Calculated properties

Co2La2O3S2 (I4/mmm) | r2SCAN (remark: not the ground state) | density 5.914 g/cm³ | mean distance to the nearest neighbour 2.286 Å | lattice constant a 3.983 Å | lattice constant c 17.98 Å | mean distance from the Co site to its 2 nearest neighbours 1.991 Å
CdBa2H6 (Fm-3m) | r2SCAN+D3(BJ) | lowest optical phonon at the zone centre (negative if imaginary) 96.59 cm⁻¹ | mean electronic relative permittivity 5.080 | long-wavelength refractive index (mean over directions) 2.254 | birefringence (extraordinary less ordinary index) 0.000
NaICl2 (C2/c), +2% equibiaxial strain in (001) | MS-B86bl | volume 36.3 Å³/atom
In3B2As5 (I-4m2) | PET-MAD-S 1.6 (machine-learned potential) | lowest optical phonon at the zone centre (negative if imaginary) 34.81 cm⁻¹
AlYLu2O6 (R-3), in the La2YAlO6 lattice | r2SCAN (remark: without LO-TO splitting) | highest zone-center phonon 608 cm-1
Pb3MgSnTe5 (R3m) | rev-vdW-DF2 | formation energy -0.50 eV/atom
Au2AgAsS4 (I-42m) | PBEsol | lowest optical phonon at the zone centre (negative if imaginary) -34.31 cm⁻¹
Ca2N2S (C2/c), ε_[010] = -0.8%, uniaxial | SevenNet-l3i5 (machine-learned potential) | volume 17.5 Å³/atom
CdZn2Ti3 (Cmmm) | SOGGA | theoretical band gap 0.00 eV
Nb2MoAl (Ama2), on the lattice of W2MoAl | PBEsol | density of states within about 0.2 eV of the Fermi level 1.074 states/eV per atom
Be4SeO7 (F-43m) | QSGW | theoretical band gap 3.85 eV
romarchite (SnO), ε_[110] = -1%, uniaxial | optB88-vdW | lowest optical phonon at the zone centre (negative if imaginary) 109.3 cm⁻¹
delafossite CuYO2 (R-3m), ε_[11-20] = -1%, uniaxial | r2SCAN | static dielectric constant 10.2
Ga3NP2 (C222) | PBEsol (remark: without LO-TO splitting) | highest zone-center phonon 513 cm-1
YAg2Si2 (I4/mmm) | PBEsol (remark: without LO-TO splitting) | highest zone-center phonon 491 cm-1
Ga2B2As3Sb (R3m) | LDA | bulk modulus 91 GPa
Pd7Co (Fm-3m) | r2SCAN | lowest optical phonon at the zone centre (negative if imaginary) 78.79 cm⁻¹
SiSn (P-6m2), +1.6% equibiaxial strain in (0001) | HSE06 | strain normal to the (0001) plane -0.462 %
Sc2Se3 (Pnma), +4.5% equibiaxial strain in (001) | PBEsol (remark: without LO-TO splitting) | highest zone-center phonon 267 cm-1
Mo3TiSi2C6 (P3m1), ε_[0001] = +0.75%, uniaxial | MACE-MPA-0 (machine-learned potential) | energy relative to the unstrained cell 0.292 meV/atom | uniaxial stress, positive in tension 1.008 GPa
HfGeSe4 (I41/a) | SevenNet-l3i5 (machine-learned potential) | elastic constant C44 22.13 GPa | Poisson's ratio (Hill average) 0.359 | longitudinal speed of sound in a polycrystal 3.892 km/s | transverse speed of sound in a polycrystal 1.824 km/s | elastic Debye temperature 213.1 K
InSbO3 (R3m), under 3 GPa pressure | r2SCAN+rVV10 | volume 15.0 Å³/atom
CuGeAsSe (R3m) | vdW-DF3-opt2 | volume 22.0 Å³/atom
Mn (R-3m), -2% equibiaxial strain in (0001) | PBEsol | volume 10.0 Å³/atom [experiment: unstrained Mn (I-43m): volume = 12.20 Å³/atom (diffraction)]
Al3ZnTi2 (Cmmm) | PET-OMat-S (machine-learned potential) | volume 15.7 Å³/atom
AgRh2Y3 (P4/mmm), -1.5% equibiaxial strain in (001) | PBEsol (remark: without LO-TO splitting) | highest zone-center phonon 189 cm-1
antiperovskite SnSr3O (Pm-3m), ε_[001] = +1.6%, uniaxial | MACE-MPA-0+D3(BJ) (machine-learned potential) | lowest optical phonon at the zone centre (negative if imaginary) 76.49 cm⁻¹
Cs2TeN2 (R-3m) | PET-MAD-S 1.6+D3(BJ) (machine-learned potential) (remark: without LO-TO splitting) | highest zone-center phonon 2357 cm-1
Al4CdSb4Te (R3m) | r2SCAN (remark: without LO-TO splitting) | highest zone-center phonon 331 cm-1
GeSiC2 (P-6m2) | r2SCAN+rVV10 | volume 15.0 Å³/atom
Zn3Rh2Ni (P4/mmm) | SevenNet-0 (machine-learned potential) | lowest optical phonon at the zone centre (negative if imaginary) 99.27 cm⁻¹
ScZrY2P2 (Immm), +0.8% equibiaxial strain in (001) | PET-OMAD-S (machine-learned potential) (remark: without LO-TO splitting) | highest zone-center phonon 267 cm-1